How well do first-principles methods describe CaCuSb (P63/mmc)?

Volume. Calculations give 21.82 Å³/atom with PBEsol+D3, 23.55 Å³/atom with PET-OMat-S (machine-learned potential), 23.73 Å³/atom with DFT (PBE), 22.73 Å³/atom with vdW-DF-cx, 24.38 Å³/atom with GAM, 22.54 Å³/atom with DFT (PBEsol), 23.35 Å³/atom with r2SCAN+SOC, 23.42 Å³/atom with PET-MAD-S 1.6 (machine-learned potential), 23.03 Å³/atom with rev-vdW-DF2, 22.98 Å³/atom with r2SCAN+rVV10, 21.8 Å³/atom with DFT-LDA, 23.64 Å³/atom with HSE06 hybrid DFT, 23.36 Å³/atom with r2SCAN meta-GGA and 22.8 Å³/atom with AM05. Measurements give 23.29 Å³/atom (diffraction).

Lattice constant a. Calculations give 4.409 Å with DFT (PBEsol) and 4.432 Å with r2SCAN meta-GGA. Experiment gives 4.451 Å (diffraction) and 4.44 Å (single crystal, single-crystal X-ray photographs).

Lattice constant c. Calculations give 8.24 Å with r2SCAN meta-GGA and 8.052 Å with DFT (PBEsol). Experiment gives 8.146 Å (diffraction).